Experiment gives unstrained SrTiO3 (cubic perovskite, Pm-3m) a highest zone-centre phonon of 544 cm⁻¹ (single crystal, 300 K, infrared ellipsometry). PBEsol predicts that tausonite (strontium titanate) (+1.6% strain along the [111] axis, no transverse cell relaxation) (remark: without LO-TO splitting) has a highest zone-center phonon of 525 cm-1. PBEsol gives hexagonal MoCr6Co (P-6m2) (constrained to the MoRe6Co lattice) (remark: doubtful) a calculated band gap of 0.00 eV. PBE+U gives rhombohedral Ba3CrNiO6 (R-3c) a lattice constant a of 10.21 Å and a lattice constant c of 11.12 Å. GW (G₀W₀@PBE) gives trigonal LuInN2 (P3m1) (remark: doubtful) a calculated band gap of 0.56 eV. PBEsol predicts that trigonal InGaAlSb3 (P3m1) (+3.6% strain along the [11-20] axis, no transverse cell relaxation) has a lowest optical phonon at the zone centre (negative if imaginary) of 33.97 cm⁻¹. r²SCAN predicts that tetragonal Na2PdH4 (I4/mmm) (remark: doubtful: it includes the strain energy of another functional's geometry) has a formation energy of -0.32 eV/atom. PET-OMat-S (machine-learned potential) predicts that GeSb2S4 (I-4m2) has a volume of 23.5 Å³/atom. Experimentally, HfO2 (phase not stated) has a static permittivity of 25 (gate dielectric). PBEsol predicts that tetragonal hafnium oxide (P42/nmc) (-1% [001] uniaxial strain) has a static dielectric constant of 54.2. rev-vdW-DF2 predicts that trigonal Ga3B3N4As2 (P3m1) has a density of 4.947 g/cm³, a mean distance to the nearest neighbour of 1.923 Å, a lattice constant a of 2.774 Å, a lattice constant c of 22.53 Å and a mean distance from the As site to its first shell of neighbours of 2.836 Å. r²SCAN gives trigonal Au3Cu5Sb8 (P-3m1) (+1% (0001) biaxial strain) a strain normal to the (0001) plane of -0.929 %. PBEsol predicts that GaAl2As3 (I-4m2) (+2% uniaxial strain along [001], other dimensions held) has a hole mass (harmonic mean over directions) of 0.165 m_e, an energy relative to the unstrained cell of 2.936 meV/atom and a uniaxial stress, positive in tension of 2.123 GPa. PBE predicts that monoclinic Sc5In2N7 (C2/m) (remark: doubtful: it includes the strain energy of another functional's geometry) has a formation energy of -1.23 eV/atom. HSE06@PBE gives trigonal Ge2As2Te5 (P-3m1) (-1.5% [11-20] uniaxial strain) (remark: doubtful: the k-points may have missed a band edge, or a crossing of bands) a calculated smallest direct gap of 0.564 eV. PBE gives HfN (F-43m) (at 5 GPa) a density of states within about 0.2 eV of the Fermi level of 0.307 states/eV per atom. LDA gives tetragonal TaNbCo6 (P4/mmm) (+1.2% (100) biaxial strain) a density of states within about 0.2 eV of the Fermi level of 1.024 states/eV per atom, an energy relative to the unstrained cell of 4.435 meV/atom and a mean in-plane stress, positive in tension of 4.867 GPa. PET-MAD-S 1.6 (machine-learned potential) predicts that hexagonal Mg17La2 (P63/mmc) (-1% (11-20) biaxial strain) has an energy relative to the unstrained cell of 1.448 meV/atom and a mean in-plane stress, positive in tension of -0.968 GPa. r²SCAN predicts that Au2Bi (Fd-3m) has a density of states within about 0.2 eV of the Fermi level of 0.217 states/eV per atom. PBEsol predicts that rhombohedral RbBe2BO3F2 (R32) has a formation energy of -2.89 eV/atom. In the lab, MgO (Fm-3m) shows a band gap of 8.0 eV (probably optical gap). GW (G₀W₀@PBE) gives rock salt magnesium oxide a calculated smallest direct gap of 7.342 eV. PBE gives rhombohedral Ca2Mg3Si (R-3m) a density of 2.011 g/cm³, a mean distance to the nearest neighbour of 3.133 Å, a lattice constant a of 5.914 Å, a lattice constant c of 14.81 Å and a mean distance from the Mg site to its 6 nearest neighbours of 2.972 Å. Experiment gives BN (F-43m) at ambient pressure a volume of 5.91 Å³/atom (diffraction). MS2 predicts that w-boron nitride (at a pressure of 2 GPa) has a volume of 5.8 Å³/atom. PBEsol gives tetragonal MoGeSi (I4mm) a volume of 14.1 Å³/atom. optB88-vdW predicts that cubic Na2YAuCl6 (Fm-3m) has an electron effective mass of 0.39 m_e. PET-MAD-S 1.6+D3(BJ) (machine-learned potential) gives monoclinic CdZnSeTe (Pm) (-1% (001) biaxial strain) an energy relative to the unstrained cell of 1.339 meV/atom and a mean in-plane stress, positive in tension of -0.771 GPa.